Simulation summary

- WNbSi (space group Pmmn): DFT (PBEsol) (remark: without LO-TO splitting) maximum zone-center phonon frequency (no LO-TO splitting) 396 1/cm
- H2CdO2 (space group Cm, No. 8), +2% equibiaxial strain in (001): DFT (PBEsol) (remark: without LO-TO splitting) maximum zone-center phonon frequency (no LO-TO splitting) 3640 1/cm [experiment: unstrained H2CdO2 (P-3m1): highest zone-centre phonon 3607 cm⁻¹ (powder, infrared absorption)]
- POF (space group Pna21, No. 33): r²SCAN+D3(BJ) (remark: without LO-TO splitting) maximum zone-center phonon frequency (no LO-TO splitting) 932 1/cm
- LiGaSeS (space group I212121, No. 24): DFT (PBEsol) (remark: without LO-TO splitting) maximum zone-center phonon frequency (no LO-TO splitting) 372 1/cm
- orthorhombic ZnSiN2 (space group Pna21, No. 33), +1% equibiaxial strain in (001): DFT (PBEsol) (remark: without LO-TO splitting) maximum zone-center phonon frequency (no LO-TO splitting) 912 1/cm
- 2H-MoTe2 (space group P63/mmc), -1.5% uniaxial strain along [1-100]: rVV10 (remark: without LO-TO splitting) maximum zone-center phonon frequency (no LO-TO splitting) 274 1/cm [experiment: unstrained MoTe2 (P63/mmc): highest zone-centre phonon 290 cm⁻¹ (micro-Raman)]
- F (space group Cmce, No. 64): r²SCAN+D3(BJ) (remark: without LO-TO splitting) maximum zone-center phonon frequency (no LO-TO splitting) 1024 1/cm
- CrSi2 (space group Fddd), +1% biaxial strain in the (001) plane: rev-vdW-DF2 (remark: without LO-TO splitting) maximum zone-center phonon frequency (no LO-TO splitting) 491 1/cm [experiment: unstrained CrSi2 (P6422): highest zone-centre phonon 456 cm⁻¹ (single crystal, 295 K, circularly polarised Raman)]
- CsSrSb (space group P4/nmm): DFT (r2SCAN) (remark: without LO-TO splitting) maximum zone-center phonon frequency (no LO-TO splitting) 136 1/cm
- CaTa2O6 (space group C2/m): DFT (PBEsol) (remark: without LO-TO splitting) maximum zone-center phonon frequency (no LO-TO splitting) 846 1/cm
- SrScGa2 intermetallic (space group Amm2, No. 38): DFT (PBEsol) (remark: without LO-TO splitting) maximum zone-center phonon frequency (no LO-TO splitting) 226 1/cm
- Pb3S2Se (space group C2/c), -2.4% biaxial strain in the (001) plane: DFT (PBEsol) (remark: without LO-TO splitting) maximum zone-center phonon frequency (no LO-TO splitting) 215 1/cm
- pyrite-type ZnSe2 (space group Pa-3, No. 205): DFT (PBEsol) (remark: without LO-TO splitting) maximum zone-center phonon frequency (no LO-TO splitting) 263 1/cm
- Al2Ga2SbAs3 (space group Pmm2), +1.5% biaxial strain in the (001) plane, other dimensions held: hybrid DFT (HSE06) (remark: without LO-TO splitting) maximum zone-center phonon frequency (no LO-TO splitting) 367 1/cm
- CoRh3S8 (cobalt rhodium sulfide) (space group R-3m, No. 166): rVV10 (remark: without LO-TO splitting) maximum zone-center phonon frequency (no LO-TO splitting) 319 1/cm
- HfSeH2 (space group R3m, No. 160), -2.25% equibiaxial strain in (0001): BLYP (remark: without LO-TO splitting) maximum zone-center phonon frequency (no LO-TO splitting) 1425 1/cm